{"formula": "AgZn₂AlSe₄", "sg": "Fmm2", "xc": "r²SCAN", "average volume per atom [Å3/atom]": 23.6}
{"formula": "In4Bi3Sb", "sg": "I4mm", "xc": "MACE-MPA-0 (machine-learned potential)", "average volume per atom [Å3/atom]": 31.7}
{"formula": "NaAg₃ZrS₄", "sg": "P4̄3m", "xc": "MACE-MPA-0 (machine-learned potential)", "average volume per atom [Å3/atom]": 26.1}
{"formula": "PdPtNiTe6", "sg": "P312", "xc": "AM05", "average volume per atom [Å3/atom]": 23.8}
{"formula": "Cs3KH4S2Se2", "sg": "P1", "xc": "MS-B86bl", "average volume per atom [Å3/atom]": 35.4}
{"formula": "La₂BiTe", "sg": "I4₁/amd", "xc": "optPBE-vdW", "average volume per atom [Å3/atom]": 35.9}
{"formula": "ScAsO₃", "sg": "R3m", "xc": "HSE06", "average volume per atom [Å3/atom]": 14.6}
{"formula": "Ta₂NbWC₄", "sg": "R3m", "xc": "PBEsol", "average volume per atom [Å3/atom]": 10.8}
{"formula": "Sc₂ZrO", "sg": "P6₃/mmc", "xc": "PBEsol", "average volume per atom [Å3/atom]": 16.8}
{"formula": "Bi3Sb5O4S8", "sg": "Imm2", "xc": "r²SCAN+D3(BJ)", "average volume per atom [Å3/atom]": 20.4}
{"formula": "Bi₄O₄TeS", "sg": "Cmmm", "xc": "r²SCAN", "average volume per atom [Å3/atom]": 19.2}
{"formula": "Sr₄Cu₄BiSb₃", "sg": "Imm2", "xc": "r²SCAN+D3(BJ)-ATM", "average volume per atom [Å3/atom]": 26.0}
{"formula": "Rh₃Ga", "sg": "Pm3̄m", "xc": "r²SCAN+SOC", "average volume per atom [Å3/atom]": 13.8}
{"formula": "La₂Ir₂Al₃", "sg": "C2/m", "xc": "HSE06", "average volume per atom [Å3/atom]": 20.8}
{"formula": "In₃Ge", "sg": "I4/mmm", "xc": "r²SCAN", "average volume per atom [Å3/atom]": 24.6}
{"formula": "Cs₂CuAuCl₆", "sg": "I4/mmm", "xc": "r²SCAN", "average volume per atom [Å3/atom]": 28.2}
{"formula": "SrZn₂AlSi", "sg": "I4mm", "xc": "r²SCAN+D3(BJ)", "average volume per atom [Å3/atom]": 19.4}
{"formula": "CdZn4S2Te3", "sg": "Cm", "xc": "HSE06", "average volume per atom [Å3/atom]": 26.2}
{"formula": "VPtS₄", "sg": "C2/m", "xc": "r²SCAN+D3(BJ)", "average volume per atom [Å3/atom]": 18.2}
{"formula": "LaRh4Sn6", "sg": "I-42m", "xc": "r²SCAN", "average volume per atom [Å3/atom]": 21.6}
{"formula": "Pd₁₂TeSeS₂", "sg": "Imm2", "xc": "PBEsol", "average volume per atom [Å3/atom]": 15.8}
{"formula": "Na₂InRhSe₄", "sg": "P2/m", "xc": "r²SCAN", "average volume per atom [Å3/atom]": 22.2}
{"formula": "Y₅ScAs₃Te₃", "sg": "Cm", "xc": "r²SCAN", "average volume per atom [Å3/atom]": 26.4}
{"formula": "Sr₄Al₃In", "sg": "Pm", "xc": "PET-OMat-S (machine-learned potential)", "average volume per atom [Å3/atom]": 38.1}
{"formula": "S", "sg": "C222₁", "measured": "S (Fddd): volume 25.52 Å³/atom (diffraction)", "xc": "MACE-MPA-0+D3(BJ) (machine-learned potential)", "remark": "doubtful: it relaxed to a cell whose proportions differ from the given one's by over 8%", "average volume per atom [Å3/atom]": 26.3}
{"formula": "V₃MoRu₁₂", "sg": "Imm2", "xc": "PET-OMAD-S (machine-learned potential)", "average volume per atom [Å3/atom]": 13.3}
{"formula": "orthorhombic PtSi", "sg": "Pnma", "measured": "volume 14.95 Å³/atom (diffraction)", "xc": "PBEsol", "average volume per atom [Å3/atom]": 14.9}
{"formula": "Ba₄Mn₃NiAs₄N₂", "sg": "P1", "xc": "r²SCAN", "remark": "doubtful", "average volume per atom [Å3/atom]": 22.8}
{"formula": "Ba₃Pb₂Nb₄O₁₅", "sg": "P3m1", "xc": "MACE-MPA-0 (machine-learned potential)", "average volume per atom [Å3/atom]": 14.8}
{"formula": "Mg₃CdTa₄Cu₁₆", "sg": "P4̄3m", "xc": "r²SCAN", "average volume per atom [Å3/atom]": 13.6}
{"formula": "WTlO₄", "sg": "Cmmm", "xc": "r²SCAN", "average volume per atom [Å3/atom]": 14.0}
{"formula": "Mg₃CdPdPtCu₆", "sg": "R3m", "xc": "r²SCAN", "average volume per atom [Å3/atom]": 14.8}